{"compound": "Mg2SnGeN4", "space_group": "#7", "method": "r2SCAN+D3(BJ)-ATM", "mean clamped-ion dielectric constant": 5.053, "orientationally averaged refractive index in the long-wavelength limit": 2.248}
{"compound": "LiNbSO6", "space_group": "#146", "method": "PBEsol+DMFT", "long-time d-shell moment in the paramagnet (maximum over sites) [Bohr magnetons]": 0.065, "largest equal-time local magnetic moment of any d shell [Bohr magnetons]": 1.418}
{"compound": "GdB6", "space_group": "Pm-3m", "experimental value": "volume = 9.93 Å³/atom (diffraction)", "method": "HSE", "volume per atom [Å³ per atom]": 9.8}
{"compound": "Zn2Ga", "space_group": "#164", "method": "rSCAN", "remark": "doubtful: the k-mesh, or the interpolation on it, may be too coarse", "density of states within about 0.2 eV of the Fermi energy [states/eV per atom]": 0.243}
{"compound": "ordered Zr2.5Ti0.5Sn", "space_group": "#139", "method": "r²SCAN", "volume per atom [Å³ per atom]": 21.6}
{"compound": "BaHfAs2O8", "space_group": "#12", "system": "under 16 GPa", "method": "r2SCAN+D3(BJ)-ATM", "remark": "without LO-TO splitting", "ω_max(Γ) [1/cm]": 971}
{"compound": "Pb4CdS3Se2", "space_group": "#107", "method": "optB88-vdW", "remark": "doubtful: it includes the strain energy of another functional's geometry", "ΔHf [eV atom⁻¹]": -0.64}
{"compound": "TiCuGe", "space_group": "#129", "method": "r2SCAN+SOC", "volume per atom [Å³ per atom]": 14.5}
{"compound": "CaBe2As2", "space_group": "P-3m1", "method": "HSEsol", "theoretical Eg^dir [eV]": 2.082}
{"compound": "K2Li4LaAcAs4", "space_group": "#12", "system": "+0.5% equibiaxial strain in (001)", "method": "r²SCAN", "remark": "without LO-TO splitting", "ω_max(Γ) [1/cm]": 383}
{"compound": "Nb4ZnSiC2", "space_group": "#187", "method": "GGA-PBEsol", "remark": "without LO-TO splitting", "ω_max(Γ) [1/cm]": 645}
{"compound": "TaCo2Ni", "space_group": "P4/mmm", "method": "GGA-PBEsol", "lowest ω_opt(Γ) (< 0 if imaginary) [1/cm]": 162.4}
{"compound": "CsAgSnCl6", "space_group": "P312", "system": "+4.5% shear strain between [11-20] and [1-100]", "method": "r²SCAN", "remark": "without LO-TO splitting", "ω_max(Γ) [1/cm]": 297}
{"compound": "B4P3Sb", "space_group": "P3m1", "system": "+0.5% uniaxial strain along [1-100]", "method": "r²SCAN", "mean transverse normal strain [%]": -0.048}
{"compound": "SnPbSi2O8", "space_group": "#12", "method": "GGA-PBEsol", "ΔHf [eV atom⁻¹]": -1.91}
{"compound": "MoO2", "space_group": "#225", "method": "HSE", "magnetic moment per atom [μB per atom]": 0.67}
{"compound": "Mo2O3", "space_group": "R-3c", "system": "+1.5% uniaxial strain along [11-20], other dimensions held", "method": "optB86b-vdW", "density of states within about 0.2 eV of the Fermi energy [states/eV per atom]": 0.160}
{"compound": "Y2CrN", "space_group": "#166", "system": "-1.5% equibiaxial strain in (0001)", "method": "HSE", "theoretical bandgap [eV]": 0.00}
{"compound": "Cs2K2OIBr", "space_group": "#107", "method": "MACE-MPA-0 (machine-learned potential)", "lowest ω_opt(Γ) (< 0 if imaginary) [1/cm]": 32.10}
{"compound": "ordered PtSe1.5Te0.5", "space_group": "#156", "method": "rev-vdW-DF2", "theoretical bandgap [eV]": 0.00}
{"compound": "Cd4HgSSeTe3", "space_group": "#8", "method": "vdW-DF-cx", "remark": "doubtful: the gap is so narrow that the bands may be crossed or inverted", "theoretical bandgap [eV]": 0.12}
{"compound": "MoRuIrSi3", "space_group": "Pmm2", "method": "PET-OMat-S (machine-learned potential)", "max. Γ phonon freq. (computed cell) [1/cm]": 351.2}
{"compound": "CaAg2Zn2", "space_group": "#139", "method": "r²SCAN", "density of states within about 0.2 eV of the Fermi energy [states/eV per atom]": 0.411, "Hill shear modulus [GPa]": 18.97, "isotropic Young's modulus in the Voigt–Reuss–Hill (VRH) scheme [GPa]": 51.84, "elastic tensor component C11 [GPa]": 74.74, "elastic tensor component C12 [GPa]": 52.50, "elastic tensor component C13 [GPa]": 61.06}
{"compound": "H2HgNCl", "space_group": "#51", "system": "[010] axis strained uniaxially by -1%", "method": "MACE-MPA-0+D3(BJ) (machine-learned potential)", "volume per atom [Å³ per atom]": 15.6}
{"compound": "Hf3TiCN3", "space_group": "Pm-3m", "method": "SOGGA", "ΔHf [eV atom⁻¹]": -1.73}
{"compound": "ordered Zn0.75Cd0.25O", "space_group": "#47", "method": "r²SCAN", "ΔHf [eV atom⁻¹]": -1.41}
{"compound": "SrPt3P", "space_group": "#107", "system": "with the lattice vectors of CaPt3P", "method": "r²SCAN", "ρab (phonon-limited, 300 K) [μΩ-cm]": 62.86, "phonon-limited resistivity along the c axis at room temperature [μΩ-cm]": 30.47, "electron-phonon coupling constant λ": 0.645, "electron mean free path λ (300 K) [nm]": 3.021}
{"compound": "HfTi5C3", "space_group": "#157", "method": "GFN1-xTB (tight binding)", "lowest ω_opt(Γ) (< 0 if imaginary) [1/cm]": 142.3}
{"compound": "Hf2Pd3Pt3", "space_group": "#69", "method": "r²SCAN", "volume per atom [Å³ per atom]": 15.9}
{"compound": "YPb2BiO6", "space_group": "#12", "method": "GGA-PBEsol", "lowest ω_opt(Γ) (< 0 if imaginary) [1/cm]": -41.59, "mean clamped-ion dielectric constant": 6.385, "orientationally averaged refractive index in the long-wavelength limit": 2.527}
{"compound": "MgZn7S5Se3", "space_group": "#156", "method": "GGA-PBEsol", "ΔHf [eV atom⁻¹]": -0.81}
{"compound": "Na2HgTe", "space_group": "Fm-3m", "method": "GGA-PBEsol", "elastic tensor component C44 [GPa]": 13.85, "Poisson's ratio (Voigt–Reuss–Hill average)": 0.236, "isotropic aggregate VP [km s⁻¹]": 2.766, "polycrystalline transverse sound velocity [km s⁻¹]": 1.625, "Debye temperature from elastic wave velocities [K]": 180.0}